According to HSE06 hybrid DFT, rhombohedral Ca$_{3}$MnNiO$_{6}$ [R$\bar{3}$c] (remark: not the ground state) has a calculated largest eigenvalue gap in the neighborhood of the Fermi level of 4.214 eV, a calculated electronic gap between occupied and empty levels of 4.214 eV and a largest local spin magnetic moment μ$_{spin}$ of 2.707 μB. As measured, it has an ordered moment of 2.2 μB (for Mn, neutron powder diffraction).
According to PBE0+SOC, C$_{Sn}$ in monoclinic ordered Si$_{0.5}$Ge$_{0.375}$Sn$_{0.125}$ [C2] (1 in 6) has a calculated largest eigenvalue gap in the neighborhood of the Fermi level of 1.352 eV and a calculated electronic gap between occupied and empty levels of 1.352 eV.
According to TASK, rhombohedral BiKSeTe [R3m] has a calculated largest eigenvalue gap in the neighborhood of the Fermi level of 2.118 eV and a calculated electronic gap between occupied and empty levels of 2.118 eV.
According to HSE06 hybrid DFT, a two-dimensional crystal of Se$_{6}$TeTi$_{2}$ has a calculated largest eigenvalue gap in the neighborhood of the Fermi level of 0.915 eV and a calculated electronic gap between occupied and empty levels of 0.915 eV.
At the DFT (PBEsol) level, Va$_{Ti}^{0}$ (4-fold site) in monoclinic O$_{8}$SiTi$_{3}$ [Cm] (36-atom cell) shows a calculated largest eigenvalue gap in the neighborhood of the Fermi level of 2.319 eV and a calculated electronic gap between occupied and empty levels of 0.038 eV.
At the HSE06 hybrid DFT level, As$_{Se}$ in rhombohedral H$_{2}$HfSe [R3m] (1 in 16) shows a calculated largest eigenvalue gap in the neighborhood of the Fermi level of 1.021 eV and a calculated electronic gap between occupied and empty levels of 0.000 eV.
At the HSE06 hybrid DFT level, Te$_{S}$ in orthorhombic SSe$_{2}$Y$_{2}$ [Cmcm] (1 in 6) shows a calculated largest eigenvalue gap in the neighborhood of the Fermi level of 1.178 eV and a calculated electronic gap between occupied and empty levels of 1.178 eV.
According to GFN1-xTB (tight binding), Va$_{C}^{0}$ (site 3 of 5) in monoclinic ordered Sn$_{0.2}$Si$_{0.8}$C [Cm] (30-atom cell) has a calculated largest eigenvalue gap in the neighborhood of the Fermi level of 0.561 eV and a calculated electronic gap between occupied and empty levels of 0.537 eV.
According to HSE06 hybrid DFT, triclinic BBaS$_{3}$ [P1] has a calculated largest eigenvalue gap in the neighborhood of the Fermi level of 2.741 eV and a calculated electronic gap between occupied and empty levels of 2.741 eV.
At the HSE06 hybrid DFT level, I$_{Te}$ (site 1 of 4) in triclinic Cd$_{3}$STe$_{2}$ [P1] (1 in 8) shows a calculated largest eigenvalue gap in the neighborhood of the Fermi level of 0.944 eV and a calculated electronic gap between occupied and empty levels of 0.000 eV.
At the r2SCAN+D3(BJ) level, P$_{S}^{0}$ in rhombohedral CaPS$_{3}$ [R$\bar{3}$] (40-atom cell) shows a calculated largest eigenvalue gap in the neighborhood of the Fermi level of 1.670 eV and a calculated electronic gap between occupied and empty levels of 0.745 eV.
At the GW (G0W0@r2SCAN) level, Cl substituting for F (site 4 of 6) in MgBi2F12 [P-1] (1 in 24) (remark: doubtful) shows a calculated largest eigenvalue gap in the neighborhood of the Fermi level of 5.090 eV.
At the LC-ωPBE level, rhombohedral ordered ZnS$_{0.25}$Te$_{0.75}$ [R3m] shows a calculated largest eigenvalue gap in the neighborhood of the Fermi level of 5.895 eV and a calculated electronic gap between occupied and empty levels of 5.895 eV.
At the r2SCAN meta-GGA level, Ca$_{i}^{0}$ in α-B$_{2}$CaH$_{8}$ [Fddd] (44-atom cell) shows a calculated largest eigenvalue gap in the neighborhood of the Fermi level of 4.854 eV and a calculated electronic gap between occupied and empty levels of 0.000 eV.
According to DFT (PBEsol), CsFeMo2O8 [P-3] (remark: not the ground state) has a calculated largest eigenvalue gap in the neighborhood of the Fermi level of 0.859 eV and a calculated electronic gap between occupied and empty levels of 0.859 eV.
According to HSE12s, InNaO$_{6}$Si$_{2}$ pyroxene has a calculated largest eigenvalue gap in the neighborhood of the Fermi level of 5.963 eV and a calculated electronic gap between occupied and empty levels of 5.963 eV.
At the DD-RSH-CAM level, hexagonal lithium niobite (LiNbO$_{2}$) [P6$_{3}$/mmc] shows a calculated largest eigenvalue gap in the neighborhood of the Fermi level of 2.652 eV and a calculated electronic gap between occupied and empty levels of 2.652 eV.
According to HSE06 hybrid DFT, Be substituting for Ge in GeS2 [I-42d] (1 in 10) has a calculated largest eigenvalue gap in the neighborhood of the Fermi level of 2.297 eV, a calculated electronic gap between occupied and empty levels of 1.079 eV, a net spin magnetization integrated over the cell of 2 μB and a largest local spin magnetic moment μ$_{spin}$ of 0.299 μB. Experimentally, undoped GeS2 (phase not stated) has a band gap of 3.4 eV.
At the HSE06 hybrid DFT level, trigonal CaCl$_{6}$SbTl [P312] shows a calculated largest eigenvalue gap in the neighborhood of the Fermi level of 3.889 eV and a calculated electronic gap between occupied and empty levels of 3.889 eV.
At the HSE12 level, P substituting for O in Cs4RhO4 [C2/m] (1 in 16) shows a calculated largest eigenvalue gap in the neighborhood of the Fermi level of 1.939 eV, a calculated electronic gap between occupied and empty levels of 1.939 eV, a net spin magnetization integrated over the cell of 9 μB and a largest local spin magnetic moment μ$_{spin}$ of 1.749 μB.
According to r2SCAN+D3(BJ)-ATM, Va$_{S}^{0}$ (2-fold site) in monoclinic AlGaS$_{2}$Se [Cm] (30-atom cell) has a calculated largest eigenvalue gap in the neighborhood of the Fermi level of 2.191 eV and a calculated electronic gap between occupied and empty levels of 2.191 eV.
According to r2SCAN+rVV10, Se$_{Tl}^{0}$ in tetragonal CuSeTl [P4/nmm] (24-atom cell) has a calculated largest eigenvalue gap in the neighborhood of the Fermi level of 0.340 eV and a calculated electronic gap between occupied and empty levels of 0.000 eV. Experiment gives CuSeTl (P4/nmm) a band gap of 0.56 eV (polycrystal, doped, Arrhenius fit of Hall carrier density).
At the HSE06 hybrid DFT level, In$_{Si}$ (site 5 of 5) in monoclinic ordered Sn$_{0.5}$Si$_{2.5}$N$_{4}$ [Pm] (1 in 10) shows a calculated largest eigenvalue gap in the neighborhood of the Fermi level of 2.869 eV, a calculated electronic gap between occupied and empty levels of 0.645 eV, a net spin magnetization integrated over the cell of 1 μB and a largest local spin magnetic moment μ$_{spin}$ of 0.494 μB.
At the DFT-LDA level, NaAl23N24 [R3] shows a calculated largest eigenvalue gap in the neighborhood of the Fermi level of 3.630 eV and a calculated electronic gap between occupied and empty levels of 0.000 eV.
At the WC level, Pt$_{Si}$ in 3C-carborundum [F$\bar{4}$3m] (1 in 16) shows a calculated largest eigenvalue gap in the neighborhood of the Fermi level of 1.030 eV and a calculated electronic gap between occupied and empty levels of 0.000 eV. When undoped SiC (3C, F-43m) is measured, the band gap is 2.36 eV (300 K).
At the DD-RSH-CAM level, Mg2SiO4 [Fd-3m] shows a calculated largest eigenvalue gap in the neighborhood of the Fermi level of 9.388 eV and a calculated electronic gap between occupied and empty levels of 9.388 eV. As measured, Mg2SiO4 (forsterite, olivine, Pnma) has a band gap of 8.8 eV (approximate).
At the r2SCAN meta-GGA level, Ti$_{Y}$ in 2H-CuO$_{2}$Y [P6$_{3}$/mmc] (1 in 8) (remark: doubtful: the run may have ended in a false, metastable or unconverged electronic or spin state) shows a calculated largest eigenvalue gap in the neighborhood of the Fermi level of 2.099 eV and a calculated electronic gap between occupied and empty levels of 0.000 eV. Measurements on undoped CuO2Y (phase not stated) find an optical gap of 3.5 eV.
At the GW (G0W0@r2SCAN) level, O$_{i}^{0}$ in monoclinic AlGe$_{2}$O$_{7}$Y [C2] (33-atom cell) shows a calculated largest eigenvalue gap in the neighborhood of the Fermi level of 5.541 eV and a calculated electronic gap between occupied and empty levels of 5.541 eV.
At the HSE06 hybrid DFT level, SrIn2SnO6 [R3] shows a calculated largest eigenvalue gap in the neighborhood of the Fermi level of 3.013 eV and a calculated electronic gap between occupied and empty levels of 3.013 eV.
At the r2SCAN meta-GGA level, S$_{Te}$ in zinc telluride (ZnTe) (12.5% S) shows a calculated largest eigenvalue gap in the neighborhood of the Fermi level of 1.179 eV and a calculated electronic gap between occupied and empty levels of 1.179 eV. When undoped ZnTe (sphalerite, F-43m) is measured, the band gap is 2.25 eV (at Γ).
According to AM05, monoclinic Ge$_{2}$HfO$_{8}$Ti [Cm] has a calculated largest eigenvalue gap in the neighborhood of the Fermi level of 2.858 eV and a calculated electronic gap between occupied and empty levels of 2.858 eV.
According to r2SCAN+D3(BJ), monoclinic AsFO [P2$_{1}$] has a calculated largest eigenvalue gap in the neighborhood of the Fermi level of 4.038 eV and a calculated electronic gap between occupied and empty levels of 4.038 eV.